Simulation summary

Task: estimate the DFT-r2SCAN result for cubic NiCoSi in F$\bar{4}$3m.
Answer: net spin moment 0.68 μB/atom

Q: What does DFT-PBEsol give for tetragonal Ir$_2$ThSi$_2$ in P4/nmm (+3% biaxial strain in the (001) plane) (remark: without LO-TO splitting)?
A: The highest-frequency Γ mode without LO–TO splitting is 433 1/cm.

Q: What does DFT-PBE give for CaSnZn2O4 in C2/m?
A: The density is 5.518 g cm⁻³, the nearest-neighbor distance averaged over all atoms is 2.194 Å, the unit-cell parameter a is 10.73 Å, the b is 3.166 Å, the unit-cell edge length c is 6.292 Å and the lattice angle β of the conventional cell is 95.45 degrees.

Q: What does vdW-DF2 give for tetragonal Zn$_6$WTi in P4/mmm (+3% biaxial strain in the (001) plane)?
A: The density of states within about 0.2 eV of the Fermi energy is 0.446 states/eV per atom, the E$_{strain}$ is 11.60 meV/atom and the direction-averaged in-plane stress σ$_{ip}$ (positive for tension) is 4.599 GPa.

Task: estimate the WC result for alpha-cristobalite SiO2 in P41212.
Answer: relative energy vs. the I$\bar{4}$2d polymorph -1.88 meV/atom

Task: estimate the PW91 result for tetragonal W$_2$VGeSi$_5$ in I4mm.
Answer: atomic volume 13.8 Å³/atom

Experimentally, Hf (P63/mmc) has a Debye temperature of 252 K (compiled low-temperature limit).
Q: What does MACE-MPA-0 (machine-learned potential) give for cubic hafnium in Fm$\bar{3}$m?
A: The Debye temperature from elastic constants is 180.4 K.

Task: estimate the DFT-PBEsol result for HfSnSe4 in Imma.
Answer: lowest optical-branch frequency at the BZ center (negative for an imaginary mode) 12.99 1/cm

When unstrained ZrO2 (tetragonal, P42/nmc) is measured, the band gap is 5.8 eV.
Task: estimate the GW (G0W0@LDA) result for ZrO2 in P42/nmc (+1.12% shear strain between [110] and [001]).
Answer: calculated electronic band gap 5.76 eV

Task: estimate the DFT-PBEsol result for LaBiAl2O6 in P-3m1.
Answer: ΔE$_f$ -2.54 eV per atom

Task: estimate the SevenNet-0 (machine-learned potential) result for rhombohedral MoTiCN in R3m.
Answer: bulk modulus B$_0$ 260 GPa

Experiment gives SnO (P4/nmm) a smallest direct gap of 2.27 eV.
Task: estimate the DFT (LDA) result for orthorhombic tin monoxide in Cmce (started as Cmce).
Answer: calculated direct band gap 1.694 eV